DFT results

Task: estimate the hybrid DFT (HSE06) result for NaLiGeS3 (Cc).
Answer: computed minimum direct band gap 2.82 eV

Task: estimate the DFT (r2SCAN) result for SrEuRh4As4 (P4/mmm, #123).
Answer: bulk modulus K 87 GPa

Q: What does r2SCAN+U+rVV10 give for MnPO4 (P21/c)?
A: The maximum on-site magnetic moment is 3.31 μ_B, the saturation magnetisation μ_0M_s is 0.70 T and the magnetic energy difference ΔE = E_other − EFM (lowest-energy other order) is 4 meV per magnetic atom.

Q: What does DFT (r2SCAN) give for CaMnSb2 (Pnma, #62)?
A: The net magnetization is 0.00 μ_B/atom.

Q: What does r2SCAN+U give for Mn3OsO6 (P1, #1)?
A: The net magnetization is 0.30 μ_B/atom.

Q: What does DFT (PBE) give for LiYGa (Immm)?
A: The formation enthalpy is -0.35 eV/atom.

Q: What does r2SCAN+U give for Mn2As2O5 (C2, #5)?
A: The volume is 17.1 Å³/atom.

Experimentally, Ag2CO3 (P21/m) has a volume of 12.57 Å³/atom (diffraction).
Q: What does DFT (r2SCAN) give for monoclinic silver(I) carbonate?
A: The volume is 12.5 Å³/atom.

Q: What does DFT (PBE) give for NiSiP (P21/c)?
A: The calculated density is 4.80 g/cm³, the ΔE vs. competing phases is 49 meV atom⁻¹, the cohesive energy is 4.62 eV/atom and the density of states at the Fermi level is 0.14 per eV per atom.

Q: What does GW (G0W0@r2SCAN) give for Ba5Mg2Th2O11 (I4/mmm, #139) (start: r²SCAN)?
A: The computed bandgap is 3.96 eV.

Q: What does hybrid DFT (HSE06) give for Ga2Al2Te3Se (P3m1, #156)?
A: The computed minimum direct band gap is 1.54 eV.

Task: estimate the DFT (r2SCAN) result for BaGa2Te4 (I422, #97).
Answer: formation enthalpy -0.94 eV/atom